Q: What does r²SCAN+rVV10 give for LiC6 (P6/mmm, hexagonal)?
A: The density is 2.26 g/cm³, the energy above competing phases is 0 meV/atom, the cohesive energy is 6.87 eV/atom and the states at Fermi level is 0.15 per eV per atom.

Measurements on MoB2 (P6/mmm) find a volume of 8.14 Å³/atom (diffraction).
Q: What does GGA-PBEsol give for MoB2 (R-3m)?
A: The volume is 8.9 Å³ per atom.

Task: estimate the r²SCAN result for ScZr3Pd8Pt4 (I4/mmm).
Answer: formation energy -0.98 eV per atom

Task: estimate the DD-r²SCANH with spin-orbit coupling result for KGeNbO5 (Pna21, orthorhombic).
Answer: excess of the least direct gap over the band gap by DD-r2SCANH 0.02 eV

Q: What does r²SCAN give for CdAl4P4S (R3m, rhombohedral)?
A: The electronic permittivity by r2SCAN is 6.96.

Task: estimate the r²SCAN+rVV10 result for Cu5Sc3Se7 (P3, trigonal).
Answer: density 5.71 g/cm³, energy above competing phases 36 meV/atom and cohesive energy 4.51 eV/atom

Task: estimate the r²SCAN result for Y2Ge3 (Immm, orthorhombic).
Answer: mean ε2 of the transitions between bands from 800 to 2500 nm 32.1, mean absorption of a small sphere in water from 700 to 1350 nm 4.4 μm² per μm³ and mean absorption of a small sphere in water from 400 to 700 nm 11.4 μm² per μm³

Task: estimate the r²SCAN with independent particles and HSE06's gap result for CaNb2O4 (Pbcm, orthorhombic).
Answer: spread of the onset of absorption between polarisations 0.37 eV, electronic permittivity by independent particles 7.49, limiting solar efficiency of a film 500 nm thick 13.2 % and absorption coefficient at 589 nm 0.00 per μm

Task: estimate the r²SCAN result for LaAl3N4 (P3121, trigonal).
Answer: formation energy -1.48 eV per atom

Q: What does r²SCAN+U give for RbFeF6 (R-3, rhombohedral)?
A: The net magnetic moment is 0.00 μB per atom.

Task: estimate the r²SCAN+U result for CoSnTa2O8 (P-421m, tetragonal) (remark: without LO-TO splitting).
Answer: highest zone-center phonon frequency 888 cm⁻¹

Q: What does r²SCAN, of the electrons alone, at long wavelengths give for K3NaBe2F8 (P-3m1, trigonal)?
A: The birefringence is 0.007 and the refractive index is 1.375.